PbTiO3 (P4mm): calculated and measured properties

Density: calculated: vdW-DF-cx 8.05 g/cm³; LDA 8.355 g/cm³; GGA-PBEsol 8.035 g/cm³ | expt.: 7.9 g/cm³ (single crystal)
C12: calculated: GGA-PBEsol 107.5 GPa | expt.: 97 GPa (perovskite, 300 K, Brillouin scattering); 90 GPa (tetragonal); 101 GPa (single crystal, Brillouin scattering)
Lattice thermal conductivity at 300 K: calculated: GGA-PBEsol 4.529 W/(m K) | expt.: 2 W/(m K) (thermal conductivity, single crystal); 5.03 W/(m K) (thermal conductivity, 300 K)
Poisson's ratio: calculated: GGA-PBEsol 0.261 | expt.: 0.2 (tetragonal perovskite)
Young's modulus: calculated: GGA-PBEsol 120.7 GPa | expt.: 81 GPa (298 K)
C13: calculated: GGA-PBEsol 77.77 GPa | expt.: 70 GPa (tetragonal); 99 GPa (single crystal, Brillouin scattering); 77 GPa (single crystal, Brillouin scattering)
Bulk modulus: calculated: GGA-PBEsol 84.89 GPa | expt.: 85.7 GPa (tetragonal perovskite, X-ray diffraction)
Formation energy: calculated: vdW-DF-cx -2.442 eV/atom; GGA-PBEsol -2.392 eV/atom; MS2 -2.484 eV/atom; rVV10 -2.556 eV/atom; LDA -2.619 eV/atom | expt.: -1198.7 kJ/mol, or -2.4847 eV/atom (formation enthalpy, macedonite, 298.15 K); -286.5 kcal/mol, or -2.485 eV/atom (formation enthalpy, distorted CaTiO3 type, 298 K); -1194 kJ/mol, or -2.476 eV/atom (formation enthalpy, 298 K, Kubaschewski's thermochemical tables); -1195 kJ/mol, or -2.4765 eV/atom (formation enthalpy, 298 K)
Highest zone-center phonon (calculated without LO-TO splitting): calculated: GGA-PBEsol 647.4 cm⁻¹; vdW-DF-C09 570.8 cm⁻¹; LDA 614.5 cm⁻¹ | expt.: 626.8 cm⁻¹ (tetragonal perovskite, ceramic, 300 K, unpolarised Raman)